Computed values

Formula & Space group & System & Theory & Remark & Result & measured \\
\hline
CoRu$_{5}$ & No. 187 & - & PET-OMat-S (machine-learned potential) & - & volume per atom 13.3 Å³/atom & - \\
CrInO$_{3}$ & No. 161 & under biaxial strain of +2% in the (11$\bar{2}$0) plane & PET-OMat-S (machine-learned potential) & - & volume per atom 11.8 Å³/atom & - \\
Sn2SSe3 & P-3m1 & - & r2SCAN & doubtful & density of states N(E) averaged over approximately E$_{F}$ ± 0.4 eV 0.345 states/eV per atom & - \\
D022 vanadium trialuminide & - & - & LDA & - & density of states N(E) averaged over approximately E$_{F}$ ± 0.2 eV 0.250 states/eV per atom; ⟨v$_{F}$⟩ 2.017 10⁵ m/s & - \\
InAl$_{3}$ & No. 139 & under biaxial strain of -2% in the (001) plane & PET-OMat-S (machine-learned potential) & - & lowest q = 0 optical phonon frequency ν$_{opt}$ (minus sign if imaginary) 112.1 cm^-1 & - \\
HfZrTi2O8 & C2/m & +1% biaxial strain in the (100) plane & r2SCAN & - & hole effective mass m$_{h}$* harmonically averaged over directions 1.969 m0; energy difference ΔE with respect to the unstrained lattice 2.214 meV per atom; half-trace of the in-plane stress tensor (compression negative) 3.252 GPa & - \\
Si$_{5}$GeN$_{8}$ & No. 6 & - & PBE & - & hole effective mass m$_{h}$* harmonically averaged over directions 1.107 m0 & - \\
In6N2As3Sb & P3m1 & - & LDA & - & density 6.211 g/cm³; mean distance to the closest neighbouring atom 2.389 Å; a-axis lattice constant 4.017 Å; c-axis length 20.34 Å & - \\
MoSiC$_{2}$ & No. 156 & under biaxial strain of +3% in the (10$\bar{1}$0) plane & r2SCAN & doubtful: the average over energy may be far from the value at the Fermi level itself, and can even change the other way & density of states N(E) averaged over approximately E$_{F}$ ± 0.2 eV 0.288 states/eV per atom & - \\
wurtzite cadmium(II) selenide & No. 186 & -1.5% strain applied along the [0001] axis & PBEsol & - & energy difference ΔE with respect to the unstrained lattice 1.232 meV per atom; uniaxial stress (tension positive) -0.872 GPa & - \\
HgSiN$_{2}$ & No. 156 & - & r2SCAN & - & calculated energy band gap 0.00 eV & - \\
Zn$_{2}$STe & No. 160 & +1.5% strain applied along the [0001] axis & PBE & - & lowest q = 0 optical phonon frequency ν$_{opt}$ (minus sign if imaginary) 54.46 cm^-1 & - \\
V$_{2}$SeS & No. 59 & under biaxial strain of +0.8% in the (010) plane & PBEsol & - & calculated energy band gap 0.00 eV & - \\
rocksalt scandium(III) nitride & No. 225 & - & MS2 & - & volume per atom 11.4 Å³/atom & volume 10.94 Å³/atom (diffraction) \\
AlGa$_{2}$As$_{3}$ & No. 8 & - & GFN1-xTB (tight binding) & - & Voigt–Reuss–Hill shear modulus 27.78 GPa; Hill-averaged Young's modulus 71.94 GPa; maximum zone-centre vibrational frequency of the computational cell 320.6 cm^-1; ΔE vs. Imm2 order 2.591 meV per atom & - \\
Co$_{3}$Nb$_{3}$Ge$_{2}$Si & No. 189 & under biaxial strain of -2% in the (10$\bar{1}$0) plane & PBEsol & - & c-axis length 3.593 Å; density 8.742 g/cm³; mean distance to the closest neighbouring atom 2.414 Å; shortest Co–neighbor distance in the first coordination shell 2.305 Å; maximum first-shell bond length around cobalt 2.896 Å; ε$_{⊥}$ (normal to the (10$\bar{1}$0) plane) 1.964 % & - \\
SrBaTi2O6 & P4/mmm & -2% biaxial strain in the (001) plane & r²SCAN+D3(BJ) & - & hole effective mass m$_{h}$* harmonically averaged over directions 1.169 m0; energy difference ΔE with respect to the unstrained lattice 12.50 meV per atom; half-trace of the in-plane stress tensor (compression negative) -8.537 GPa & - \\
Pb4Ga & I4/mmm & - & PET-MAD-S 1.6 (machine-learned potential) & - & bulk modulus B 46 GPa & - \\
Al2Cu & P-3m1 & -1% biaxial strain in the (0001) plane & PBEsol & - & lowest q = 0 optical phonon frequency ν$_{opt}$ (minus sign if imaginary) 158.6 cm^-1 & - \\
B$_{5}$AlP$_{4}$As$_{2}$ & No. 8 & - & HSE06@PBE & - & calculated smallest valence-to-conduction band gap at the same k-point 2.194 eV & - \\
Ta$_{6}$CN$_{2}$ & No. 162 & P$\bar{3}$1m site ordering, fraction of unlike pairs = 33% & r2SCAN & - & formation energy -0.93 eV per atom & - \\
Zn$_{2}$Cd$_{2}$HgS$_{5}$ & No. 160 & - & Stillinger-Weber (force field) & - & volume per atom 22.7 Å³/atom & - \\
MoSeTe & - & 2D form, uniaxial strain of +0.75% in the sheet plane, transverse to the shortest primitive vector & PET-OMat-S (machine-learned potential) & - & lowest q = 0 optical phonon frequency ν$_{opt}$ (minus sign if imaginary) 132.4 cm^-1 & - \\
Al$_{2}$GaIn$_{2}$Sb$_{5}$ & No. 8 & -4.5% (001) biaxial strain, out-of-plane dimension fixed & r2SCAN & - & hole effective mass m$_{h}$* harmonically averaged over directions 0.157 m0; energy difference ΔE with respect to the unstrained lattice 52.57 meV per atom; half-trace of the in-plane stress tensor (compression negative) -6.515 GPa & - \\